First-principles data

- Y3Rh2Ag (P4/mmm, No. 123), (001) biaxial strain, ε = -1.5%: HSE06 lowest ω_opt(Γ) (< 0 if imaginary) 62.40 cm⁻¹
- Pb2HgSn3Se6 (C2/m, No. 12): PET-MAD-S 1.6 (machine-learned potential) volume per atom 28.5 A^3/atom
- Rb4HCl2Br (P2/m), +0.5% uniaxial strain along [100]: HSE06 maximum first-shell Cl–neighbour separation r_max 3.407 angstrom, mean strain normal to the load axis -0.145 %
- L10 CoPt: r2SCAN net spin moment 1.23 μ_B/atom [expt.: net moment 1.2 μB/atom]